Simulation summary

Mn [Im-3m], at 10 GPa by MS1 -> V/N 10.0 Å³ per atom; vs lab value: Mn (I-43m) at ambient pressure: volume 12.20 Å³/atom (diffraction)
CsInBiH [P3m1] by DFT (PBEsol) -> V/N 32.2 Å³ per atom
Nb [Fm-3m, cubic] by MACE-MPA-0 (machine-learned potential) -> V/N 18.8 Å³ per atom; vs lab value: Nb (Im-3m): volume 18.56 Å³/atom (diffraction)
CuScBaSe<sub>3</sub> [Cmcm, orthorhombic], -3% uniaxial strain along [100] by DFT (PBEsol) -> V/N 22.9 Å³ per atom